Simulation summary

| formula | space group | system | theory | remark | result | experimental value |
|---|---|---|---|---|---|---|
| TaHfAsP | P6_3mc | - | PBEsol | without LO-TO splitting | top optical phonon 416 cm-1 | - |
| BaCrO3 | Pm-3m | on the lattice of BaMoO3 | SCAN | - | net moment 0.40 μB/atom | - |
| RbCsH2Cl4 | I422 | - | PBEsol | - | bulk modulus 13 GPa | - |
| SnCuMg | F-43m | - | AM05+SOC | - | energy of formation -0.17 eV/atom | - |
| Zr6NiGa2 | P-62m | at 2 GPa | r2SCAN | - | volume 19.6 Å³/atom | - |
| PtPdScY | Amm2 | - | r2SCAN | - | electron-phonon coupling constant λ 0.326; electrons' mean free path at 300 K 6.912 nm | - |
| Hg3MgSeTe3 | R3m | - | r2SCAN | without LO-TO splitting | top optical phonon 278 cm-1 | - |
| Zr2AlN | R3m | - | PBEsol | - | phonon-limited resistivity at 300 K 25.3 μΩ cm | - |
| CrWO4 | Immm | - | PBEsol | - | largest spin moment on one atom 2.293 μB | - |
| magnesium selenate | I-4 | - | HSE06 | - | volume 19.2 Å³/atom | - |
| copper | - | -2% strain applied along the [001] axis | PBEsol | - | volume 11.3 Å³/atom | unstrained Cu (Fm-3m): volume 11.81 Å³/atom (diffraction) |
| Sc4CdP4S | R3m | - | WC | - | calculated smallest direct gap 1.330 eV | - |
| GaCdSc | P-6m2 | - | r2SCAN | - | volume 19.6 Å³/atom | - |
| Bi2Sc6SbS3 | C2/m | +0.8% strain applied along the [010] axis | MACE-MPA-0 (machine-learned potential) | - | volume 21.8 Å³/atom | - |
| Sn2Mn3VC2 | P3m1 | - | r2SCAN | - | lowest optical phonon at the zone centre (negative if imaginary) 60.77 cm⁻¹ | - |
| D019 Ir3W | P6_3/mmc | - | optB88-vdW | - | density of states within about 0.4 eV of the Fermi level 0.564 states/eV per atom | - |
| TiLa2BaO6 | C2/m | - | r2SCAN+D3(BJ)-ATM | - | calculated smallest direct gap 3.491 eV | - |
| GaIn3As4 | Pmm2 | - | PBEsol+D3(BJ) | - | volume 26.0 Å³/atom | - |
| YKFr2I6 | Fm-3m | - | r2SCAN | - | volume 51.2 Å³/atom | - |
| MnCoS2 | P-4m2 | - | rev-vdW-DF2 | - | volume 16.1 Å³/atom | - |
| magnesium metastannate | P2_1/m | +3% (001) biaxial strain, out-of-plane dimension fixed | r2SCAN+D3(BJ) | - | lowest optical phonon at the zone centre (negative if imaginary) 82.97 cm⁻¹ | - |
| BiCaS2Br | C2/m | - | PBEsol | - | mean electron mass 0.36 m_e | - |
| PtY | Cmcm | - | r2SCAN+rVV10 | - | density of states within about 0.2 eV of the Fermi level 0.675 states/eV per atom; mean Fermi velocity 4.837 10⁵ m/s | - |
| Zn2Ti | P-3m1 | - | LDA (VWN) | - | density of states within about 0.2 eV of the Fermi level 0.616 states/eV per atom | - |
| V2NSb | P6_3/mmc | - | PET-OMAD-S (machine-learned potential) | - | lowest optical phonon at the zone centre (negative if imaginary) 60.67 cm⁻¹ | - |
| CrB-type yttrium monosilicide | - | -4.5% strain applied along the [010] axis | WC | - | volume 20.4 Å³/atom | - |
| GaBrCl2 | P1 | - | rVV10 | - | volume 25.2 Å³/atom | - |
| CuSc3Y3Si2 | P-62m | - | PBEsol | - | energy of formation -0.49 eV/atom | - |
| Zn6S2Se3Te | P3m1 | - | r2SCAN | - | energy of formation -0.81 eV/atom | - |
| InLaS2 | R-3m | - | r2SCAN | - | hole mass (harmonic mean over directions) 0.392 m_e; shear modulus (Hill average) 19.90 GPa; Young's modulus (Hill average) 51.53 GPa; elastic constant C11 74.94 GPa; elastic constant C12 26.13 GPa | - |
| SnAuW4C2 | P-6m2 | - | r2SCAN | - | density 15.52 g/cm³; mean distance to the nearest neighbour 2.315 Å; lattice constant a 3.144 Å; lattice constant c 13.43 Å; mean distance from the W site to its 3 nearest neighbours 2.120 Å | - |
| InGa2Sb3 | C222 | - | HSE06 | - | calculated band gap 0.42 eV | - |